{"formula": "Ti2Ru3Sn", "sg": "P-3m1", "xc": "DFT (PBEsol)", "volume [Å³/atom]": 14.8}
{"formula": "C15 YIr2", "sg": "Fd-3m", "xc": "AM05+U", "volume [Å³/atom]": 17.5, "experimental value": "volume = 17.75 Å³/atom (diffraction)"}
{"formula": "ordered AlP0.25As0.75", "sg": "P-4m2", "case": "+3% biaxial strain in the (001) plane", "xc": "PBEsol+D3(BJ)", "volume [Å³/atom]": 22.3}
{"formula": "MgCdZnS3", "sg": "Cm", "xc": "MS0", "volume [Å³/atom]": 22.5}
{"formula": "TiNb2CN2", "sg": "P3m1", "xc": "r2SCAN meta-GGA", "volume [Å³/atom]": 10.8}
{"formula": "ordered Sn0.125Ge0.25Si0.625", "sg": "Pmm2", "case": "-2.4% biaxial strain in the (100) plane", "xc": "DFT (PBEsol)", "volume [Å³/atom]": 21.5}
{"formula": "ZnSb2Te", "sg": "R3m", "xc": "PET-OMAD-S+D3(BJ) (machine-learned potential)", "volume [Å³/atom]": 28.8}
{"formula": "Sc2N", "sg": "P6_3mc", "case": "+2.4% biaxial strain in the (11-20) plane", "xc": "HSE06 hybrid DFT", "volume [Å³/atom]": 16.6}
{"formula": "Ta2GeC", "sg": "P6_3/mmc", "xc": "MACE-MPA-0 (machine-learned potential)", "volume [Å³/atom]": 14.1}
{"formula": "Cd2Hg4Te3SSe2", "sg": "P1", "xc": "DFT (PBEsol)", "volume [Å³/atom]": 30.7}
{"formula": "WNbMo3", "sg": "R3m", "xc": "DFT (PBEsol)", "volume [Å³/atom]": 15.8}
{"formula": "Ba2Se3", "sg": "I41md", "xc": "PET-OMat-S (machine-learned potential)", "volume [Å³/atom]": 33.4}
{"formula": "FrCsAgInCl6", "sg": "F-43m", "xc": "r2SCAN meta-GGA", "volume [Å³/atom]": 29.4}
{"formula": "BaIn2H2", "sg": "P-3m1", "xc": "HSE06 hybrid DFT", "volume [Å³/atom]": 21.3}
{"formula": "Ti4BN3", "sg": "R-3m", "xc": "vdW-DF3-opt2", "volume [Å³/atom]": 9.9}
{"formula": "Tl2Ga2Se3Te", "sg": "R3m", "xc": "r2SCAN+rVV10+SOC", "volume [Å³/atom]": 28.8}
{"formula": "Sn8S3SeTe4", "sg": "R-3m", "xc": "r2SCAN meta-GGA", "volume [Å³/atom]": 28.5}
{"formula": "LiBa2AgP2", "sg": "P-6m2", "xc": "OFR2", "volume [Å³/atom]": 25.0}
{"formula": "LiO8", "sg": "Cm", "xc": "DFT (PBEsol)", "volume [Å³/atom]": 10.5}
{"formula": "AgAuS", "sg": "P2_1/m", "xc": "r2SCAN+rVV10", "volume [Å³/atom]": 22.0}
{"formula": "spinel Mg2GeO4", "case": "+3.6% uniaxial strain along [001]", "xc": "r2SCAN-L", "volume [Å³/atom]": 10.2, "experimental value": "unstrained Mg2GeO4 (Fd-3m): volume = 10.01 Å³/atom (diffraction)"}
{"formula": "ZnHfO3", "sg": "R3c", "xc": "HSE06 hybrid DFT", "volume [Å³/atom]": 11.6}
{"formula": "BaBi2Al2O7", "sg": "R32", "case": "+1.5% biaxial strain in the (0001) plane", "xc": "AM05", "volume [Å³/atom]": 18.5}
{"formula": "Cu2CdSiSeTe3", "sg": "Cm", "xc": "SevenNet-l3i5 (machine-learned potential)", "volume [Å³/atom]": 27.2}